Computed values

[mBJ] Rb2PdH6 in Fm-3m, cubic, (001) biaxial strain, ε = -1% (remark: doubtful): CBM effective mass = 1.09 m₀
[MS0] Rb3KCa2Pb2 in Pm, +0.5% biaxial strain in the (100) plane: average volume per atom = 54 Å3/atom
[r2SCAN] Fe3Pb in P6_3/mmc, hexagonal, same cell size and shape as Fe3Sn: mean nearest-neighbour (NN) spacing = 2.505 Å, average Pb-site bond length (12 nearest neighbors) = 2.775 Å
[HSE06] ScTiGeN in P-3m1: calculated energy band gap = 0.0 eV
[r2SCAN] half-Heusler ZrNiSn in F-43m: average volume per atom = 19 Å3/atom; vs measured: volume 18.91 Å³/atom (diffraction)
[MACE-MPA-0 (machine-learned potential)] TiNbCo2Cu in Ama2, orthorhombic: E_form = -0.2 eV atom⁻¹
[r2SCAN] MnTeS2 in R-3m, rhombohedral, (0001) biaxial strain, ε = -2% (remark: doubtful): element-resolved orbital moment for the most magnetic element = 0.005 μ_B, strain-induced change in total energy = 6.331 meV/atom, mean in-plane stress σ∥ (positive = tensile) = -2.433 GPa
[TASK] CrAu2 in Pnma, orthorhombic: average DOS within approximately ±0.4 eV of the Fermi level = 0.400 states/eV per atom, maximum site-projected spin moment = 4.030 μ_B
[HSE06] Sm2CrMoO8 in I-4m2, tetragonal, [001] axis strained by +4.5%, remaining dimensions unchanged (remark: doubtful: the run may have ended in a false, metastable or unconverged electronic or spin state): calculated energy band gap = 0.0 eV
[SevenNet-l3i5 (machine-learned potential)] Sn2Ge2Si3 in R3m, rhombohedral: arithmetic mean of the Voigt and Reuss shear moduli = 25.87 GPa, VRH Young's modulus = 68.20 GPa, C11 = 101.5 GPa, C12 = 46.19 GPa, C13 = 40.51 GPa, C33 = 104.8 GPa
[HSE06] CdZn4Se3Te2 in Cm, +1.6% biaxial strain in the (001) plane, other dimensions held: mean nearest-neighbour (NN) spacing = 2.559 Å, shortest Se–neighbor distance in the first coordination shell = 2.506 Å, maximum first-shell bond length around selenium = 2.664 Å
[rev-vdW-DF2] ordered Sn0.625Ge0.375O in P4mm, tetragonal, (001) biaxial strain, ε = +0.75%: average volume per atom = 17 Å3/atom